Computed values

r²SCAN predicts that Mo3NiPt2 in Pmma has a volume per atom of 14.5 Å3/atom.

r²SCAN predicts that LaCoGe in P213 has a volume per atom of 20.6 Å3/atom. Measurements on LaCoGe (P4/nmm) find a volume of 20.60 Å³/atom (diffraction).

HSE gives BiLa<sub>3</sub>Se<sub>3</sub> in P2<sub>1</sub>3 a theoretical E<sub>g</sub> of 1.28 eV.

r²SCAN+rVV10 predicts that BaHg2S3 in C2 has a bulk modulus B<sub>0</sub> of 21 GPa.

r²SCAN predicts that the (101) surface of Ti2Co2GeTe in I-42d (no spin) has a surface energy γ of 1.90 J/m2.

r²SCAN predicts that the (001) facet of PdHf in Cmcm has a surface energy γ of 1.96 J/m2.

r²SCAN+rVV10 predicts that the (001) facet of Ni<sub>3</sub>P in Pnma (spin polarization neglected) has a WF of 4.90 eV.

r²SCAN+rVV10, against HSE06's band edges predicts that a P dopant on a S site in BeZnS<sub>2</sub> in I-42d has an acceptor energy level E<sub>A</sub> measured from the top of the valence band of 1.28 eV, a depth of the deepest CTL from the closest band edge of 1.28 eV, a photon energy at the acceptor emission maximum of 2.41 eV and a classical carrier capture barrier ΔE<sub>b</sub> of 3.36 eV.

GGA-PBEsol predicts that sodalite-type ZnO has a theoretical smallest direct band-gap energy E<sub>g</sub>,dir of 1.02 eV. Experimentally, ZnO (wurtzite, P63mc) has a band gap of 3.35 eV (300 K, direct).

r²SCAN+rVV10 predicts that MgSr<sub>2</sub>GeTe in P6<sub>3</sub>/mmc has a ΔH<sub>f</sub> of -1.15 eV atom⁻¹.

r²SCAN predicts that HfBe<sub>4</sub>PbO<sub>7</sub> in P6<sub>3</sub>mc has a bulk modulus B<sub>0</sub> of 198 GPa.

HSE gives AgMgPO<sub>4</sub>·H<sub>2</sub>O in Pc a volume per atom of 11.0 Å3/atom.

r²SCAN gives a neutral S vacancy in CdCa<sub>3</sub>S<sub>4</sub> in Pm-3m a net magnetic moment of the vacancy supercell relative to the pristine supercell of 0.00 μ_B.

r²SCAN predicts that InScO<sub>2</sub> in R-3m has a ΔH<sub>f</sub> of -2.70 eV atom⁻¹.

r²SCAN gives the (100) surface of Li3Ti3V5Co8Si8 in Pmm2 (no spin) a surface energy γ of 2.65 J/m2.

r²SCAN+rVV10 gives PtY<sub>2</sub>Te<sub>2</sub> in Pnma a ΔH<sub>f</sub> of -1.38 eV atom⁻¹.

r²SCAN+rVV10 predicts that SrTh<sub>2</sub>SiBi<sub>2</sub> in P-3m1 has an average energy of a set of vacancies of 2.93 eV.

HSE predicts that Ca2Al6O11 in P42/mnm has a theoretical smallest direct band-gap energy E<sub>g</sub>,dir of 6.54 eV.

r²SCAN predicts that the (111) facet of TiGeSi in Fdd2 has a surface energy γ of 1.53 J/m2.

r²SCAN predicts that the (111) surface of Pt4AlSnGe2 in Cmc21 has a surface energy γ of 1.26 J/m2.

r²SCAN+rVV10 predicts that CdCu<sub>2</sub>GeSe<sub>3</sub>S in Cm has a density of 5.51 g/cm3, a decomposition energy ΔE<sub>d</sub> (compound minus competing phases) of 8 meV per atom and a cohesive energy of the solid of 3.53 eV atom⁻¹.

r²SCAN predicts that In<sub>3</sub>Zn<sub>2</sub>Pt<sub>4</sub>Ni<sub>7</sub>N<sub>2</sub> in P4/mmm has a density of 12.16 g/cm3, a decomposition energy ΔE<sub>d</sub> (compound minus competing phases) of 52 meV per atom, a cohesive energy of the solid of 4.44 eV atom⁻¹ and a D(E<sub>F</sub>) of 0.48 per eV per atom.

r²SCAN predicts that Ti4VC4N in I4/m has a net magnetic moment μ of 0.00 μB per atom.

r²SCAN+rVV10 predicts that PtW7F48 in Pm has a volume per atom of 13.5 Å3/atom.